Computed values

According to HSE, cubic vacancy-ordered double perovskite rubidium hexaiodostannate (-1.2% biaxial strain in the (001) plane) has a computed smallest direct gap of 0.815 eV. According to GGA-PBEsol, Ta2WVP4 (P3m1) has a density of states within about 0.2 eV of the Fermi level of 0.319 states/eV per atom. According to CHGNet 0.3.0 (machine-learned potential), hcp Sr (P63/mmc) has a lowest optical phonon at the zone centre (negative if imaginary) of 43.64 cm⁻¹. At the GGA-PBEsol level, RuPdNi2Ge4 (Pm) (-2.25% biaxial strain in the (001) plane) shows a density of states within about 0.2 eV of the Fermi level of 0.292 states/eV per atom, an energy relative to the unstrained cell of 11.06 meV/atom and a mean in-plane stress, positive in tension of -5.508 GPa. At the PET-OMat-S (machine-learned potential) level, RbSr3AsSe2 (P4/mmm) (-1% biaxial strain in the (001) plane) shows a volume of 37.0 Å³/atom. At the HSE level, BaSr2Ti3O9 (P-3m1) (+2% biaxial strain in the (11-20) plane, other dimensions held) shows a computed smallest direct gap of 3.395 eV. At the r²SCAN+D3(BJ) level, Sn5MgO6 (P4mm) (at 2 GPa) shows a volume of 16.3 Å³/atom. According to PBE0@PBE, a two-dimensional structure of InSe (indium monoselenide) has a computed smallest direct gap of 3.552 eV. According to GGA-PBE, Ti3Ru5 (Im-3m) (on the lattice of Ti3Fe5) has a density of states within about 0.2 eV of the Fermi level of 0.883 states/eV per atom, a spin polarisation near the Fermi level of -8.80 % and a largest spin moment on one atom of 0.538 μB. At the GGA-PBEsol level, WNbSi2 (Immm) shows a density of 9.333 g/cm³, a mean distance to the nearest neighbour of 2.545 Å, a lattice constant a of 3.369 Å, a lattice constant b of 4.583 Å, a lattice constant c of 7.672 Å and a mean distance from the W site to its 12 nearest neighbours of 2.794 Å. At the MACE-MPA-0 (machine-learned potential) level, MgSrO4 (I422) shows a volume of 12.0 Å³/atom. At the GGA-PBE level, WC-type NbN (P-6m2) (-1.6% biaxial strain in the (10-10) plane) shows a volume of 10.7 Å³/atom. In experiments on unstrained NbN (P-6m2), the volume is 10.44 Å³/atom (diffraction). At the PET-OMat-S (machine-learned potential) level, hexagonal Laves phase HfFe2 (+0.75% uniaxial strain along [0001]) shows an energy relative to the unstrained cell of 0.419 meV/atom and a uniaxial stress, positive in tension of 1.353 GPa. At the LAK level, YPtGa (P-62m) shows a density of states within about 0.2 eV of the Fermi level of 0.649 states/eV per atom. At the DFT-LDA level, TaNb2C3 (Immm) (+2% biaxial strain in the (001) plane) shows a lowest optical phonon at the zone centre (negative if imaginary) of 136.1 cm⁻¹. At the GGA-PBE level, NaLiTa2O6 (R3) (remark: without LO-TO splitting) shows a highest zone-center phonon frequency of 905 cm-1. According to revTPSS, W4N3 (I4/mmm) has a density of states within about 0.2 eV of the Fermi level of 0.717 states/eV per atom. At the GGA-PBE level, CsNaF2 (R-3m) (+0.5% biaxial strain in the (0001) plane) (remark: without LO-TO splitting) shows a highest zone-center phonon frequency of 252 cm-1. According to GGA-PBEsol, PbSiGe2 (P3m1) (-1% biaxial strain in the (11-20) plane) has a computed band gap of 0.00 eV. At the PET-OMat-S (machine-learned potential) level, TaIrCo2 (P4/mmm) shows a shear modulus (Hill average) of 154.9 GPa, a Young's modulus (Hill average) of 387.1 GPa, an elastic constant C11 of 417.5 GPa, an elastic constant C12 of 224.0 GPa, an elastic constant C13 of 163.2 GPa and an elastic constant C33 of 390.9 GPa. According to r²SCAN+D3(BJ), a two-dimensional structure of BiSbSe2Te has an electron affinity of 4.65 eV. According to SevenNet-0 (machine-learned potential), RuCo2Ni2Si10 (R-3m) has a volume of 13.5 Å³/atom. At the GGA-PBE level, Co3Ni3Sn4TeS3 (Cm) (-2.4% uniaxial strain along [010], other dimensions held) shows a density of states within about 0.4 eV of the Fermi level of 0.630 states/eV per atom, an energy relative to the unstrained cell of 4.456 meV/atom and a uniaxial stress, positive in tension of -3.791 GPa. According to GGA-PBE, HfZrNiP (Pm) has a density of states within about 0.2 eV of the Fermi level of 0.684 states/eV per atom. At the DFT-LDA level, Sn9Si7 (Cmm2) (+0.8% biaxial strain in the (001) plane) shows a density of states within about 0.4 eV of the Fermi level of 0.089 states/eV per atom. According to vdW-DF2, beta-cesium lead iodide (-4.5% biaxial strain in the (001) plane) has a volume of 49.1 Å³/atom. Experimentally, unstrained CsPbI3 (Pnma) has a volume of 44.39 Å³/atom (293 K, diffraction). At the PBE+D3(BJ) level, SnCdO2 (P4mm) (at 3 GPa) (remark: doubtful) shows a lattice constant a of 3.932 Å and a lattice constant c of 4.057 Å. At the GGA-PBEsol level, a two-dimensional structure of PbGeS2Se2 (on the lattice of SnGeS2Se2) shows a mean distance to the nearest neighbour of 2.487 Å, a height between the outermost atoms of 3.178 Å and a mean distance from the Pb site to its 6 nearest neighbours of 2.719 Å. According to SevenNet-l3i5+D3(BJ) (machine-learned potential), HgFI (P-4m2) (remark: without LO-TO splitting) has a highest zone-center phonon frequency of 354 cm-1. At the HSE06@PBE level, cubic perovskite potassium tantalate shows a computed smallest direct gap of 4.518 eV. In the lab, it shows a smallest direct gap of 4.35 eV (single crystal, spectroscopic ellipsometry). At the PBE+D3(BJ) level, wurtzite silicon carbide (started as wurtzite) shows an energy relative to the P63mc (form 1) structure of 3.84 meV/atom. According to GGA-PBEsol, SnC (tin carbide) (P63mc) has a lattice constant a of 3.556 Å, a lattice constant c of 11.63 Å, a density of 6.818 g/cm³, a mean distance to the nearest neighbour of 2.177 Å, a shortest distance from C to its first shell of neighbours of 2.177 Å and a longest distance from C to its first shell of neighbours of 2.184 Å.